Computed values

With rVV10, we obtain for Pb3Sn3Se4S2 (P1) a highest zone-center phonon frequency of the computed cell of 196.0 cm⁻¹ and a ΔH_mix relative to PbSnSe2 (R3m) and PbSnS2 (R3m) of 4.243 meV per atom.
Calculations on ScRu2P2 (I4/mmm) with AM05 yield an electronic DOS in a window of about ±0.2 eV centered on the Fermi energy of 0.397 states/eV per atom.
With DFT-LDA, we obtain for ZrGa7 (Fm-3m) an average volume per atom of 17 A^3/atom.
With PET-OMAD-S (machine-learned potential), we obtain for HfSi2 (P6422) an average volume per atom of 16 A^3/atom. When HfSi2 (Cmcm) is measured, the volume is 16.23 Å³/atom (diffraction).
Calculations on CoNiCuSn2 (P3m1) (-2% biaxial strain in the (11-20) plane) with vdW-DF-cx yield an average volume per atom of 15 A^3/atom.
With WC, we obtain for Sn2Te5 (C2/m) a calculated energy gap of 0.4 eV.
With DFT-LDA, we obtain for BCl (P42/nmc) (external pressure of 2 GPa) (remark: without LO-TO splitting) a highest-frequency Γ mode without LO–TO splitting of 1396 cm⁻¹. In the lab, BCl (P42/nmc) at ambient pressure shows a highest zone-centre phonon of 1302 cm⁻¹ (Raman and infrared spectroscopy).
With GW (G0W0 from HSE06), we obtain for CsRbS (P42/mmc) a calculated lowest direct bandgap of 3.676 eV.